We ran MACE-MPA-0 (machine-learned potential) on IrO2 in P42/mnm (+2.25% shear strain between [100] and [001]) (remark: without LO-TO splitting) and found that its highest optical phonon frequency at Γ is 661 cm⁻¹. Measurements on unstrained IrO2 (rutile, P42/mnm) find a highest zone-centre phonon of 752 cm⁻¹ (Raman scattering).
We ran r²SCAN on Ca2HgF6 in Immm ((001) biaxial strain, ε = +1.2%) and found that its distance from fluorine to the furthest atom in its first coordination sphere is 2.839 Å and its lattice strain Δd/d0 of the (001) planes is -1.225 %.
We ran WC on Ti3Cu in Immm and found that its calculated energy band gap is 0.00 eV.
When BaCaO2 in P63/mmc is calculated with HISS, the frequency of the lowest Γ-point optical mode (negative values denote imaginary frequencies) is 69.65 cm⁻¹.
When Li7Sb in P-6m2 (using the Mg7Sb cell parameters) is calculated with r2SCAN+SOC, the density of states within about 0.2 eV of the Fermi energy is 0.265 states/eV per atom.
We ran SevenNet-l3i5 (machine-learned potential) on BeHgZn2Te4 in P-4m2 and found that its elastic constant C44 is 25.46 GPa, its ν_VRH is 0.311, its polycrystalline longitudinal sound velocity is 3.359 km s⁻¹, its polycrystalline transverse sound velocity is 1.758 km s⁻¹ and its elastic Debye temperature θD is 189.2 K.
When Co2ZrGe2 in I4/mmm is calculated with HSE03, the elastic constant C33 is 313.3 GPa, the elastic constant C44 is 101.2 GPa, the ν_VRH is 0.265, the polycrystalline longitudinal sound velocity is 6.174 km s⁻¹, the polycrystalline transverse sound velocity is 3.492 km s⁻¹ and the elastic Debye temperature θD is 477.0 K.
When Rb2SrSnPbSe4 in Cm is calculated with PET-MAD-S 1.6 (machine-learned potential), the polycrystalline transverse sound velocity is 1.427 km s⁻¹ and the elastic Debye temperature θD is 145.9 K.
When Cd4Cu4As3P in I4mm is calculated with r²SCAN, the density of states within about 0.4 eV of the Fermi energy is 0.244 states/eV per atom.
When LiInO2 in P3m1 is calculated with PBEsol, the frequency of the lowest Γ-point optical mode (negative values denote imaginary frequencies) is 200.7 cm⁻¹, the mean high-frequency relative permittivity is 3.860, the Tr(κL)/3 at room temperature is 7.744 W/(m K), the 300 K lattice thermal conductivity (LTC) transverse to the c axis is 8.174 W/(m K), the c-axis phonon thermal conductivity κph at room temperature is 6.883 W/(m K) and the isotropic average of the lattice thermal conductivity tensor at room temperature in the absence of isotopic disorder is 7.765 W/(m K).
When CaTi2Au3 in P4/mmm is calculated with SevenNet-0 (machine-learned potential), the mean atomic volume is 19.5 Å^3/atom.
We ran PET-OMAD-S (machine-learned potential) on Rb2ZrCl2I4 in C2/m ((001) biaxial strain, ε = +1%) and found that its mean atomic volume is 37.2 Å^3/atom.
When TaNbCo3Cu in R3m ((0001) biaxial strain, ε = +1.5%) is calculated with HSE06, the frequency of the lowest Γ-point optical mode (negative values denote imaginary frequencies) is -52.79 cm⁻¹.
We ran PET-OMAD-S (machine-learned potential) on Pt6SiGe3 in C2/m (ε_[100] = +1.6%, uniaxial) (remark: without LO-TO splitting) and found that its highest optical phonon frequency at Γ is 291 cm⁻¹.
We ran HISS on Ti2FeH2 in I4/mmm and found that its mean atomic volume is 9.2 Å^3/atom.
When La2Pt4Zn3Ag in C222 is calculated with r2SCAN+D3(BJ), the formation energy per atom is -0.80 eV per atom.
We ran LDA on IrCuSn4 in P4/mmm and found that its density of states within about 0.2 eV of the Fermi energy is 0.374 states/eV per atom.
We ran PBEsol+D3(BJ) on CaAl2Te4 in I422 and found that its direction-averaged hole mass mh (harmonic mean) is 0.258 m0.
We ran r²SCAN on LaRuZnB2 in I-4m2 and found that its mean atomic volume is 15.1 Å^3/atom.
We ran WC on Na2ZnCl4 in Cmmm and found that its formation energy per atom is -1.55 eV per atom.
We ran r²SCAN on FrRbAg2Te2 in P-3m1 (remark: without LO-TO splitting) and found that its highest optical phonon frequency at Γ is 128 cm⁻¹.
When CsScTe2 in R3m is calculated with PET-OMat-S+D3(BJ) (machine-learned potential), the frequency of the lowest Γ-point optical mode (negative values denote imaginary frequencies) is 56.31 cm⁻¹, the Tr(κL)/3 at room temperature is 2.136 W/(m K), the 300 K lattice thermal conductivity (LTC) transverse to the c axis is 2.350 W/(m K), the c-axis phonon thermal conductivity κph at room temperature is 1.709 W/(m K) and the isotropic average of the lattice thermal conductivity tensor at room temperature in the absence of isotopic disorder is 2.151 W/(m K).
When Cd2Sc3InO8 in R-3m (-2.4% biaxial strain in the (0001) plane) is calculated with r²SCAN, the mean atomic volume is 12.9 Å^3/atom.
When Ba2Al2O5 in C2/m is calculated with HSE06, the calculated energy band gap is 5.23 eV.
We ran r²SCAN on Ga2AlSb2As in Imm2 (remark: doubtful) and found that its conduction-band effective mass is 0.21 m0.
When Mg3Zn2Te5 in I-4m2 (ε_[001] = +1.5%, uniaxial) is calculated with PET-OMAD-S (machine-learned potential), the E_strained − E_unstrained is 0.608 meV per atom and the uniaxial tensile stress (negative in compression) is 0.430 GPa.
We ran r²SCAN on TaPdCu4 in F-43m and found that its density of states within about 0.2 eV of the Fermi energy is 0.557 states/eV per atom, its direction-averaged ωp is 4.023 eV and its directionally averaged resistivity–mean free path product is 10.89 10⁻¹⁶ Ω m².
We ran r²SCAN on LaAgOSe in P4/nmm (ε_[001] = -2%, uniaxial) and found that its calculated energy band gap is 1.68 eV.
We ran PBEsol on AgAlCl4 in I-4 and found that its formation energy per atom is -1.21 eV per atom.
We ran PBEsol on ZrTiMoPd in F-43m (on the lattice of ZrTiMoCu) and found that its calculated energy band gap is 0.00 eV.
When ScAlO3 in P21/m ((100) biaxial strain, ε = -3%) is calculated with r²SCAN, the lattice constant a is 5.280 Å, the length of lattice vector b is 3.139 Å, the lattice parameter c is 7.211 Å, the D_calc is 3.470 g cm⁻³, the mean NN distance is 1.834 Å and the shortest bond length from O to its first coordination sphere is 1.749 Å. When unstrained ScAlO3 (perovskite, Pnma) is measured, the density is 4.28 g/cm³.
We ran MACE-MPA-0 (machine-learned potential) on Mg5Ni in P4/mmm and found that its elastic constant C44 is 32.11 GPa, its ν_VRH is 0.295, its polycrystalline longitudinal sound velocity is 5.418 km s⁻¹, its polycrystalline transverse sound velocity is 2.919 km s⁻¹ and its elastic Debye temperature θD is 358.4 K.